[DD-RSH-CAM] MgO2 (Pa-3), Br dopant on a Mg site, 1 out of 8 (remark: doubtful): calculated maximum bandgap in the neighbourhood of the Fermi energy = 3.382 eV [measured: MgO2 (Pa-3): optical gap = 4.41 eV (nanostructure, UV-Vis absorption)]
[DFT (PBEsol)] SrPdAuAs2, film with its surfaces parallel to the (100) planes, thickness t ≈ 9 Å (ordered-cell indices), Ag substitution at the outermost Au sites: work function φ = 4.1 eV
[r2SCAN+rVV10] SrCo2N2 (I4/mcm), neutral Co vacancy, 30-atom cell, from the pure elements: ΔEf = 0.9 eV
[HSE06 hybrid DFT] ScTi4Rh5 (P4/mmm), neutral Ti monovacancy (14-fold site), 40-atom supercell, elemental reference states (remark: doubtful: it includes the strain energy of another functional's geometry): ΔEf = 1.6 eV
[HISS] HfIrCoAl (F-43m), (110)-oriented surface, 6.5 Å thick layer: calculated Eg = 0.0 eV
[DFT (PBEsol)] VW2Si6 (I4/mmm), Nb dopant on a vanadium site, 1 out of 4: electronic DOS in a window of about ±0.4 eV centered on the Fermi energy = 0.247 states/eV per atom
[DFT-LDA] CdGePAs (Cc), (010) surface, 8.2 Å film: ionization potential = 5.3 eV
[r2SCAN-L] Pt2SnBi (P-6m2), neutral N interstitial, 32-atom cell, from the pure elements (remark: doubtful: it includes the strain energy of another functional's geometry): ΔEf = 2.9 eV